Li3BiO3 (P-1): theory against experiment

Volume: expt.: 12.51 Å³/atom (diffraction) | calculated: r2SCAN 12.37 Å³/atom